Within HSE06@PBE, Ga2In6Se5S3 in P3m1 (-1.5% uniaxial strain along [1-100]) is found to have a computed E_gap of 1.20 eV.
An ultrathin sheet of platinum(IV) selenide (PtSe2) was studied in PBEsol, where its computed E_gap equals 1.36 eV.
cubic hafnium(IV) oxide in Fm-3m was studied in GW (G0W0 from PBE), where its computed E_gap equals 5.17 eV. Experiment gives HfO2 (phase not stated) a band gap of 5.8 eV (approximate value).
Within GW (G0W0 from PBE), hafnium zirconate (HfZrO4) in P-4m2 (+3% biaxial strain in the (001) plane) is found to have a computed E_gap of 5.16 eV.
Within HSEsol, SnC8Si in P1 (P1 order with 80% unlike pairs) is found to have a computed E_gap of 1.39 eV.
Ti3HfO8 in C222 was studied in PBE, where its computed E_gap equals 2.26 eV.
Cd2SeTe in R3m was studied in GW (G0W0 from PBE), where its computed E_gap equals 0.86 eV.
Within HSE06, W2S3Te in P-6m2 (P3m1 order with 15% unlike pairs) is found to have a computed E_gap of 0.31 eV.
Within B3LYP, cubic potassium tin triiodide (on the lattice of RbSnI3) is found to have a computed E_gap of 1.48 eV.
W2MoS9 in Cmmm (at 1 GPa) was studied in PBE, where its computed E_gap equals 0.00 eV.
SnSi3O8 in Cmmm was studied in HSE06@PBE, where its computed E_gap equals 5.04 eV.
beta-gallium monoselenide was studied in HSE06@PBE, where its computed E_gap equals 1.56 eV. Measurements on it find a band gap of 2.0 eV.
An ultrathin sheet of In8Te4Se3S (+1.5% biaxial strain in its plane) was studied in PBE0@PBE, where its computed E_gap equals 2.45 eV.
GeSi5N8 in Pm (+0.8% biaxial strain in the (001) plane) was studied in PBEsol, where its computed E_gap equals 3.87 eV.
InGaO3 in R32 (-1.5% biaxial strain in the (0001) plane) was studied in HSE06@PBE, where its computed E_gap equals 3.03 eV. In the lab, unstrained InGaO3 (β-Ga2O3 type, C2/m) shows a band gap of 3.3 eV (approximate).
aluminum orthotantalate (AlTaO4) in Cmc2_1 (+2.25% shear strain between [001] and [010]) was studied in PBEsol, where its computed E_gap equals 3.30 eV.
Within PBEsol, ZrSi2O6 in C222 (-3% biaxial strain in the (100) plane) is found to have a computed E_gap of 5.07 eV.
oldhamite (calcium monosulfide) was studied in HSE06, where its computed E_gap equals 3.45 eV. Measurements on it find a band gap of 4.43 eV (NaCl type, single crystal, 2 K, indirect, X conduction band to Gamma valence band).
Within r2SCAN, PtRu2 in C2/c is found to have a computed E_gap of 0.00 eV.
BaGd in Pm-3m (+1% biaxial strain in the (001) plane) was studied in LDA, where its computed E_gap equals 0.00 eV.
AlSc2N3 in P-3m1 (+1.6% uniaxial strain along [0001]) was studied in GW (G0W0 from PBE), where its computed E_gap equals 1.41 eV.
Within rSCAN, BST 50/50 (BaSrTi2O6) in P4mm (-1.5% biaxial strain in the (001) plane) is found to have a computed E_gap of 2.25 eV. In the lab, Ba0.5Sr0.5TiO3 (alloy, Pm-3m) shows an optical gap of 3.05 eV (film, spin-coated at 5500 rpm on Si(100), annealed 850 C, reflectance Tauc plot).
Within HSE06@PBE, InAl2As2Sb in Imm2 (on the lattice of GaAl2As2Sb) is found to have a computed E_gap of 1.21 eV.
Cd2HgS2Se in Imm2 was studied in SCAN, where its computed E_gap equals 0.57 eV.
An ultrathin sheet of MnCdCl4 was studied in PBEsol, where its computed E_gap equals 1.85 eV.
Within PBEsol, SnBaPCl in R3m is found to have a computed E_gap of 1.08 eV.
B2 CdTm was studied in RPBE, where its computed E_gap equals 0.00 eV.
Within PBE, NiAg2Al3 in P4/mmm (+0.75% biaxial strain in the (001) plane) is found to have a computed E_gap of 0.00 eV.
Cr2SrBaO6 in Fm-3m (+3% biaxial strain in the (001) plane) was studied in r2SCAN, where its computed E_gap equals 0.00 eV.
Within r2SCAN, Al2BiScO6 in I-42m (at 5 GPa) is found to have a computed E_gap of 3.26 eV.
Within HSE06@PBE, CsSrBr3 in Cm is found to have a computed E_gap of 5.41 eV.
cubic perovskite caesium lead chloride was studied in HSE06@PBE, where its computed E_gap equals 2.78 eV.